| Formula | Symmetry | Case | Method | Remark | ΔH_f [eV/atom] | observed |
|---|---|---|---|---|---|---|
| rocksalt TiC | - | - | PET-OMAD-S (machine-learned potential) | - | -0.9 | formation enthalpy = -43.85 kcal/mol (cubic) |
| tetragonal AlCoCuTa | #99 | - | DFT-PBEsol | - | -0.3 | - |
| monoclinic Cu2CdCa3O6 | #10 | - | SevenNet-0 (machine-learned potential) | - | -1.8 | - |
| tetragonal CoFePt | #107 | - | DFT-r2SCAN | doubtful: it includes the strain energy of another functional's geometry | -0.2 | - |
| trigonal ReTaS2Se2 | #156 | - | DFT (LDA) | doubtful: it includes the strain energy of another functional's geometry | -0.7 | - |
| tetragonal TaScO4 | #115 | - | RPBE | doubtful: it includes the strain energy of another functional's geometry | -2.8 | - |
| orthorhombic Ge2BiSb3Se8 | #21 | - | DFT-PBE | - | -0.2 | - |
| tetragonal Al3AsSb2 | #119 | - | PET-OMat-S (machine-learned potential) | - | -0.2 | - |
| rhombohedral Ag17La2 | #166 | - | DFT-r2SCAN | - | -0.1 | - |
| tetragonal WO3 | #130 | - | DFT-r2SCAN | doubtful: it includes the strain energy of another functional's geometry | -2.3 | WO3 (P21/c): formation enthalpy = -842.9 kJ/mol |
| orthorhombic CuAgMg | #74 | - | PW91 | doubtful: it includes the strain energy of another functional's geometry | -0.1 | - |
| wurtz-stannite GaCd2AgS4 | - | - | DFT (LDA) | doubtful: it includes the strain energy of another functional's geometry | -0.6 | - |
| orthorhombic SnCsI2Br | #74 | atomic ordering with Imma symmetry | SevenNet-0+D3(BJ) (machine-learned potential) | - | -1.3 | - |
| hexagonal WNbS4 | #187 | - | rVV10 | - | -1.0 | - |
| trigonal ScInO3 | #156 | - | MACE-MPA-0+D3(BJ) (machine-learned potential) | - | -2.6 | - |
| tetragonal Sn2SiGeO8 | #82 | - | DFT-r2SCAN | doubtful: it includes the strain energy of another functional's geometry | -2.0 | - |
| rhombohedral Pb7S4Se3 | #160 | - | DFT (LDA) | - | -0.7 | - |
| LiInO2 | P63/mmc | - | DFT-PBEsol | - | -1.7 | - |
| monoclinic ZnSn2O3 | #12 | - | LAK | - | -1.5 | - |
| monoclinic PtPdGeSi | #6 | - | PET-OMat-S (machine-learned potential) | - | -0.5 | - |
| cubic Pb3Ca | #221 | - | AM05 | - | -0.4 | - |
| orthorhombic ordered Na2S0.5Se0.5 | #38 | - | DFT (LDA) | doubtful: it includes the strain energy of another functional's geometry | -1.0 | - |
| tetragonal Pd3Pt3CoMn | #115 | - | PW91 | doubtful: it includes the strain energy of another functional's geometry | -0.1 | - |
| orthorhombic ordered Hf0.75Ti0.25Ge | #65 | - | AM05 | - | -0.6 | - |